{"formula": "ordered Al2STe1.5Se0.5", "sg": "P1, triclinic", "xc": "WC", "remark": "doubtful: it includes the strain energy of another functional's geometry", "E_mix (ref. Al2SSe2 and Al2STe2, both Imm2) [meV per atom]": 8.497}
{"formula": "Rh2CuV", "sg": "Fm-3m, cubic", "case": "on the lattice of Rh2CuPb", "xc": "HSE06 hybrid DFT", "remark": "without LO-TO splitting", "highest Γ-point phonon frequency [cm⁻¹]": 163}
{"formula": "ordered Ba0.5Sr0.5SeO3", "sg": "R-3, rhombohedral", "xc": "MACE-MPA-0 (machine-learned potential)", "V/N [Å³ per atom]": 19}
{"formula": "Rb2NaScCl6", "sg": "Fm-3m, cubic", "xc": "TASK", "median energy of optical excitations [eV]": 13.02}
{"formula": "CsYIn2I4Br2", "sg": "P1, triclinic", "case": "-1% uniaxial strain along [001]", "xc": "DFT (PBEsol)", "V/N [Å³ per atom]": 44}
{"formula": "α-Ca", "case": "+1.5% uniaxial strain along [111]", "xc": "MEAM (force field)", "strain-induced change in total energy [meV per atom]": 0.765, "σ_uniaxial (tensile > 0) [GPa]": 0.374}
{"formula": "ordered Na0.5Li1.5Te", "sg": "P-4m2, tetragonal", "xc": "r2SCAN meta-GGA", "hole effective mass (harmonic mean over directions) [m_e]": 0.590}
{"formula": "VRuCu2", "sg": "P4/mmm", "xc": "rSCAN", "V/N [Å³ per atom]": 12}
{"formula": "LuCuO2", "sg": "P63/mmc, hexagonal", "xc": "DFT (PBEsol)", "softest optical mode frequency at q = 0 (negative if unstable) [cm⁻¹]": 28.20, "mean electronic dielectric constant ε∞": 5.245, "lattice thermal conductivity at room temperature, averaged over x, y and z [W m⁻¹ K⁻¹]": 14.69, "lattice contribution to the thermal conductivity normal to the c axis at room temperature [W m⁻¹ K⁻¹]": 14.63, "mean phonon thermal conductivity κph at room temperature, excluding phonon-isotope scattering [W m⁻¹ K⁻¹]": 14.80, "directionally averaged long-wavelength refractive index": 2.290}
{"formula": "Ag2ZnSn", "sg": "I-4m2, tetragonal", "xc": "r2SCAN meta-GGA", "D(E) averaged from about 0.2 eV below to about 0.2 eV above EF [states/eV per atom]": 0.326, "mean magnitude of the group velocity on the Fermi surface [10⁵ m/s]": 10.85, "directionally averaged bare plasma frequency [eV]": 7.955, "intraband plasma frequency ωp (E ∥ ab) [eV]": 7.992, "c-axis unscreened plasma energy [eV]": 7.880, "orientation-averaged ρλ product [10⁻¹⁶ Ω m²]": 9.457}
{"formula": "Tl2PbCl6", "sg": "P-3m1", "xc": "HSE06 hybrid DFT", "ρ [g/cm^3]": 4.650, "mean NN distance [Å]": 2.694, "lattice parameter a [Å]": 7.279, "lattice parameter c [Å]": 6.450, "⟨d⟩ from the Tl site to its 12 NNs [Å]": 3.731}
{"formula": "SrBe2P2", "sg": "I4/mmm, tetragonal", "xc": "DFT (PBEsol)", "ΔHf [eV/atom]": -0.7}
{"formula": "SrCdSn2O6", "sg": "R3, rhombohedral", "xc": "DFT (PBEsol)", "shear sound speed (polycrystalline) [km/s]": 2.702, "Debye temperature from elastic constants [K]": 375.9}
{"formula": "ZrSnS2Se2", "sg": "Cm, monoclinic", "xc": "HISS", "theoretical minimum vertical band gap [eV]": 1.354}
{"formula": "Tl2NaIrF6", "sg": "Fm-3m, cubic", "case": "on the lattice of K2NaIrF6", "xc": "HSE06 hybrid DFT", "theoretical minimum vertical band gap [eV]": 3.715}
{"formula": "Ag2CdGeS4", "sg": "I-4, tetragonal", "case": "on the lattice of Ag2ZnGeS4", "xc": "HSE12", "theoretical minimum vertical band gap [eV]": 2.449, "expt.": "unstrained Ag2CdGeS4 (Pna21): band gap 2.32 eV (UV/vis/NIR diffuse reflectance)"}
{"formula": "TaMo4", "sg": "R-3m, rhombohedral", "xc": "WC", "theoretical band gap [eV]": 0.0}
{"formula": "Sc2ZnAl", "sg": "P4/mmm", "case": "+3% biaxial strain in the (110) plane", "xc": "DFT (PBEsol)", "remark": "without LO-TO splitting", "highest Γ-point phonon frequency [cm⁻¹]": 266}
{"formula": "ordered Si0.5Ge0.3Sn0.2", "sg": "R3m, rhombohedral", "xc": "r²SCAN+rVV10+SOC", "ΔHf [eV/atom]": 0.1}
{"formula": "TaRu3AlZn", "sg": "I4/mmm, tetragonal", "xc": "MACE-MPA-0 (machine-learned potential)", "bulk modulus [GPa]": 202}
{"formula": "CdZn2O3", "sg": "Cmc21", "xc": "r2SCAN meta-GGA", "softest optical mode frequency at q = 0 (negative if unstable) [cm⁻¹]": 44.06, "lattice thermal conductivity at room temperature, averaged over x, y and z [W m⁻¹ K⁻¹]": 10.25, "mean phonon thermal conductivity κph at room temperature, excluding phonon-isotope scattering [W m⁻¹ K⁻¹]": 10.75}
{"formula": "ordered Ga0.4Al0.6N", "sg": "R3m, rhombohedral", "case": "-1.2% biaxial strain in the (0001) plane", "xc": "HLE17", "theoretical band gap [eV]": 3.5, "expt.": "Ga0.4Al0.6N (alloy, wurtzite, P63mc): band gap 4.72 eV (film, 295 K, optical transmission)"}
{"formula": "RbIF2", "sg": "P63/mmc, hexagonal", "xc": "HSE06 hybrid DFT", "theoretical minimum vertical band gap [eV]": 3.436}
{"formula": "Ba3Au2Hg2As4", "sg": "P-3m1, trigonal", "xc": "r2SCAN meta-GGA", "theoretical band gap [eV]": 0.0}